How well do first-principles methods describe Zr5Pb3 (P63/mcm)?

Formation energy: calculated: HSE -0.397 eV/atom; GGA-PBE -0.255 eV/atom; rVV10 -0.18 eV/atom; BEEF-vdW -0.18 eV/atom; r²SCAN -0.376 eV/atom; GGA-PBEsol -0.33 eV/atom; MS2 -0.405 eV/atom; DFT-LDA -0.35 eV/atom; r2SCAN+D3 -0.395 eV/atom; B3LYP -0.294 eV/atom; PBE0 -0.411 eV/atom; optB88-vdW -0.251 eV/atom; SCAN -0.504 eV/atom; vdW-DF2 -0.057 eV/atom | lab: -404 kJ/mol, or -0.524 eV per atom (formation enthalpy, give or take 0.032, by direct synthesis calorimetry)
Lattice constant c: calculated: revPBE 5.908 Å; r²SCAN 5.87 Å; rev-vdW-DF2 5.835 Å; BLYP 5.969 Å; RPBE 5.921 Å; optB86b-vdW 5.828 Å; B3LYP 5.914 Å; DFT-LDA 5.746 Å; r2SCANh 5.852 Å; HSEsol 5.79 Å; PBE0 5.837 Å; HSE 5.843 Å; SCAN 5.853 Å; GGA-PBEsol 5.795 Å | lab: 5.852 Å (diffraction); 5.864 Å (D8_8)
Lattice constant a: calculated: revTPSS 8.571 Å; PBE0 8.589 Å; r2SCAN-L 8.641 Å; r2SCAN+D3 8.582 Å; HSE 8.57 Å; r²SCAN 8.623 Å; GGA-PBEsol 8.548 Å; r2SCANh 8.607 Å; vdW-DF2 8.862 Å; DFT-LDA 8.482 Å; HSE06+D3 8.451 Å; optB86b-vdW 8.595 Å; GGA-PBE 8.657 Å; RPBE 8.719 Å | lab: 8.529 Å (D8_8); 8.53 Å (Mn5Si3 type)